Computed values

| compound | space group | case | measured | theory | remark | result |
|---|---|---|---|---|---|---|
| Fe2S3 | R-3, rhombohedral | - | - | HSE06 | - | mean density of states in a window of roughly ±0.2 eV centred on EF 0.025 states/eV per atom; spin polarisation near the Fermi level 85.79 %; maximum local spin moment 1.155 Bohr magnetons |
| SrLa2SnO6 | R-3 | - | - | HSE06 | - | calculated lowest direct band-gap energy E_dir 5.891 eV; G_Hill 51.16 GPa; Young's modulus (Voigt–Reuss–Hill average) 130.8 GPa; c11 210.6 GPa; c12 90.68 GPa; c13 39.26 GPa |
| Mg2Cd3SeTe4 | Cm | - | - | r2SCAN | - | atomic volume 33.2 Å³/atom |
| Sr2In6Ge | P-3m1, trigonal | - | - | PBEsol | - | formation enthalpy -0.32 eV per atom |
| CsSbH | C2/m | - | - | r2SCAN | - | D_calc 3.992 g/cm³; average nearest-neighbor distance 2.226 Å; a 13.26 Å; cell parameter along the b axis 6.002 Å; cell parameter along the c axis 5.345 Å; ∠(a, c) of the conventional cell 91.03 ° |
| Pb2Cd2BeSe5 | Cm, monoclinic | - | - | HSE06 | - | D_calc 6.008 g/cm³; average nearest-neighbor distance 2.524 Å; a 13.26 Å; cell parameter along the b axis 4.145 Å; cell parameter along the c axis 11.78 Å; ∠(a, c) of the conventional cell 117.1 ° |
| TaW3Se8 | P-6m2, hexagonal | +0.8% biaxial strain parallel to (0001) | - | GFN1-xTB (tight binding) | - | mean density of states in a window of roughly ±0.4 eV centred on EF 0.310 states/eV per atom; strain energy Es 1.279 meV per atom; mean in-plane stress σ∥ (positive = tensile) 1.459 GPa |
| Ba2Li2STeF2 | P4mm, tetragonal | - | - | r²SCAN+rVV10 | - | atomic volume 21.9 Å³/atom |
| Mn2Ni2Au | P4/mbm, tetragonal | fixed Ti2Ni2Au cell | - | PBEsol | - | mean density of states in a window of roughly ±0.2 eV centred on EF 0.826 states/eV per atom; spin polarisation near the Fermi level -16.97 %; maximum local spin moment 3.507 Bohr magnetons |
| Au3Mg4 | I4/mmm, tetragonal | - | - | r2SCAN | - | atomic volume 18.5 Å³/atom |
| Ba2Y2O5 | P21/c, monoclinic | fixed Ba2Bi2O5 cell | - | r2SCAN | - | imaginary part of the refractive index at 589 nm 0.000 |
| FeIr4Cd3 | P4/mmm, tetragonal | - | - | r2SCAN | - | incompressibility 195 GPa |
| SrVO3 | P21/m | - | SrVO3 (Pm-3m): volume 11.35 Å³/atom (diffraction) | MACE-MPA-0 (machine-learned potential) | doubtful: it relaxed to a cell whose proportions differ from the given one's by over 8% | atomic volume 16.6 Å³/atom |
| Mg2Cd5Te7 | R3m | +1.5% biaxial strain in the (0001) plane | - | PBEsol | - | atomic volume 34.6 Å³/atom |
| CrMn2Pd | Fm-3m | - | - | r2SCAN | doubtful: the cell is unstable against strain in DFT | speed of sound (longitudinal, polycrystalline) 4.792 km s⁻¹; polycrystalline shear wave velocity 2.352 km s⁻¹; Debye temperature derived from elastic moduli 315.0 K |
| Cd2MgS2Se | Imm2, orthorhombic | - | - | GLLB-SC | - | mh* (harmonic average over directions) 0.494 m_e |
| Y2TaN3O | Immm | at 5 GPa | - | HSE06 | - | longest Y–neighbour distance in the first coordination sphere 2.166 Å; change in cell volume -2.293 % |
| MgPdNiIn | F-43m, cubic | - | - | PET-OMat-S (machine-learned potential) | - | incompressibility 106 GPa |
| Fe2Co5Ni5 | C2/m, monoclinic | -1% biaxial strain parallel to (010) | - | EAM (force field) | - | atomic volume 11.0 Å³/atom |
| Ga2Al3B3P8 | P-6m2 | - | - | rVV10 | - | mean density of states in a window of roughly ±0.4 eV centred on EF 0.334 states/eV per atom |
| NaCaLuH6 | P-6, hexagonal | biaxially strained by +1.6% in the (11-20) plane, cell otherwise fixed | - | PBEsol | - | strain energy Es 1.789 meV per atom; mean in-plane stress σ∥ (positive = tensile) 2.096 GPa |
| K2NiF4-type Ca2GeO4 | I4/mmm | +1.5% uniaxial strain along [110] | unstrained Ca2GeO4 (Pnma): volume 14.46 Å³/atom (295 K, diffraction) | LDA | - | atomic volume 11.4 Å³/atom |
| MgSc3Rh3Zn2 | Amm2, orthorhombic | - | - | PBEsol | - | atomic volume 16.9 Å³/atom |
| AgSn2Bi | P21/m | - | - | PET-OMat-S (machine-learned potential) | - | atomic volume 26.6 Å³/atom |
| YCuPbS3 | P21/m, monoclinic | - | - | SG4 | - | calculated lowest direct band-gap energy E_dir 1.546 eV |
| MgSc2HfN4 | P2/m, monoclinic | - | - | LDA | - | mean density of states in a window of roughly ±0.2 eV centred on EF 0.041 states/eV per atom |
| Ti3MoC4 | R-3m | - | - | HSE03 | - | atomic volume 10.0 Å³/atom |
| Rb2NbSeCl5 | I4mm | - | - | PBEsol+U | doubtful | mh* (harmonic average over directions) 1.526 m_e |
| Cd4Mg3S6Se | R3m, rhombohedral | - | - | HSE06 | - | calculated energy band gap 2.61 eV |
| TaHfW2 | Fm-3m, cubic | - | - | r2SCAN | - | c44 72.24 GPa; νH 0.356; speed of sound (longitudinal, polycrystalline) 4.263 km s⁻¹; polycrystalline shear wave velocity 2.014 km s⁻¹; Debye temperature derived from elastic moduli 260.0 K |
| HNiOCl | Cm | spins parallel | - | PBEsol | - | total magnetic moment per atom 0.50 μB per atom |
| Zn7S3Te4 | R3m, rhombohedral | - | - | Stillinger-Weber (force field) | - | G_Hill 34.05 GPa; Young's modulus (Voigt–Reuss–Hill average) 90.95 GPa; c11 166.5 GPa; c12 82.29 GPa; c13 58.41 GPa; c33 118.7 GPa |